- GaInCu<sub>2</sub>Se<sub>2</sub>S<sub>2</sub> (No. 42): SCAN+rVV10 calculated band-gap energy 0.31 eV; vs expt.: GaInCu2Se2S2 (alloy, I-42d): band gap = 1.56 eV (nanostructure, 295 K, optical absorption)
- In2Ga3Al2Sb7 (R3m): PET-MAD-S 1.6 (machine-learned potential) (remark: without LO-TO splitting) highest phonon wavenumber at q = 0 (without LO–TO splitting) 317 1/cm
- Ga2Sc2AlN5 (R3m): r²SCAN wavenumber of the lowest-lying optical phonon at the Brillouin zone centre (negative if imaginary) 102.6 1/cm
- YSmO<sub>2</sub>Br<sub>2</sub> (No. 74): HSE06 (remark: doubtful: it relaxed to a cell whose proportions differ from the given one's by over 8%) total magnetic moment per atom 0.83 μB/atom
- Cu<sub>4</sub>RhMo (No. 216): HSE06 density of states within about 0.2 eV of the Fermi energy 0.568 states/eV per atom
- AgFr<sub>4</sub>Br<sub>3</sub> (No. 65): optB88-vdW cell volume per atom 51.0 Å³ per atom
- PdO<sub>2</sub> (No. 164): LDA+U (remark: doubtful: it relaxed to a cell whose proportions differ from the given one's by over 8%) cell volume per atom 10.4 Å³ per atom
- B2NP (Pmn21): GFN1-xTB (tight binding) (remark: doubtful) CBM effective mass 1.65 m0
- MgRhCuSn (F-43m): r²SCAN+rVV10 formation energy from the elements -0.33 eV atom⁻¹
- Sn<sub>3</sub>CdSe<sub>4</sub> (No. 123), [100], [001] shear strain component = +3%: PET-OMat-S (machine-learned potential) (remark: without LO-TO splitting) highest phonon wavenumber at q = 0 (without LO–TO splitting) 140 1/cm
- V<sub>2</sub>HfN (No. 129): r²SCAN formation energy from the elements -0.97 eV atom⁻¹
- RbCsTe (No. 129): RS-DDH calculated band-gap energy 3.55 eV
- ZnAg<sub>3</sub> (No. 139): r²SCAN wavenumber of the lowest-lying optical phonon at the Brillouin zone centre (negative if imaginary) 89.38 1/cm
- fluorite-type Al<sub>2</sub>Pt (No. 225), [001], [110] shear strain component = +2.25%: r²SCAN+rVV10 density of states within about 0.2 eV of the Fermi energy 0.377 states/eV per atom, ⟨v<sub>F</sub>⟩ 10.31 10⁵ m/s, strain energy 1.434 meV atom⁻¹, shearing stress 1.129 GPa
- Ca<sub>4</sub>PCl<sub>5</sub> (No. 12): PBEsol static ε<sub>r</sub> 7.7
- Ga2TeS (P63mc): v2-sregTM CBM effective mass 0.22 m0
- WNbGeC<sub>3</sub> (No. 156): PET-MAD-S 1.6 (machine-learned potential) c<sub>44</sub> 54.01 GPa, Poisson's ratio from the Hill-averaged bulk and shear moduli 0.330, polycrystalline longitudinal sound velocity 5.938 km/s, polycrystalline shear wave velocity 2.993 km/s, Debye temperature Θ<sub>D</sub> from the average sound velocity 424.5 K
- GaBa<sub>2</sub>Si (No. 38): PBEsol+D3(BJ) calculated band-gap energy 0.00 eV
- V<sub>2</sub>NbSi<sub>6</sub> (No. 21): PBEsol cell volume per atom 13.2 Å³ per atom
- SrYAu2Zn2 (C2/m): PBEsol calculated band-gap energy 0.00 eV
- HgCu<sub>2</sub>GeSe<sub>3</sub>Te (No. 8): LDA calculated band-gap energy 0.00 eV
- BaZn2Ge2 (I4/mmm): r²SCAN cell volume per atom 21.6 Å³ per atom
- CuAuCa<sub>2</sub> (No. 225): vdW-DF2 density of states within about 0.2 eV of the Fermi energy 0.748 states/eV per atom, ⟨v<sub>F</sub>⟩ 5.845 10⁵ m/s, direction-averaged Drude plasma frequency 5.999 eV, ρ<sub>0λ</sub> averaged over transport directions 9.486 10⁻¹⁶ Ω m²
- Ag<sub>3</sub>CuTi<sub>2</sub> (No. 187), (11-20) biaxial strain, ε = -0.75%: TM density of states within about 0.2 eV of the Fermi energy 0.742 states/eV per atom, strain energy 1.671 meV atom⁻¹, mean in-plane stress (negative in compression) -1.971 GPa
- Ga2BP3 (Imm2): HISS cell volume per atom 16.8 Å³ per atom
- CrSi<sub>2</sub> (No. 123): r²SCAN+SOC (remark: not the ground state) density of states within about 0.2 eV of the Fermi energy 0.253 states/eV per atom, max. atomic spin moment m<sub>s</sub> 1.926 μB, largest single-atom μ<sub>orb</sub> (magnitude) 0.001 μB
- MoNb<sub>5</sub> (No. 65): r²SCAN+SOC cell volume per atom 17.6 Å³ per atom
- 3R-InSe, biaxially strained by +2.4% in the (0001) plane, cell otherwise fixed: rev-vdW-DF2 (remark: without LO-TO splitting) highest phonon wavenumber at q = 0 (without LO–TO splitting) 207 1/cm; vs expt.: unstrained InSe (gamma (layered), R3m): highest zone-centre phonon = 227 cm⁻¹ (Raman)
- CdIn2SiN4 (I-42m), at 10 GPa: MACE-MPA-0 (machine-learned potential) wavenumber of the lowest-lying optical phonon at the Brillouin zone centre (negative if imaginary) 97.95 1/cm
- Pb<sub>3</sub>Mo<sub>2</sub>Sb (No. 42): AM05 density of states within about 0.2 eV of the Fermi energy 0.659 states/eV per atom
- GeSi6C (R3m), at 15 GPa: PBEsol cell volume per atom 16.0 Å³ per atom
- AlPtRuTi (No. 119): PET-OMat-S (machine-learned potential) highest zone-center phonon frequency of the computed cell 369.2 1/cm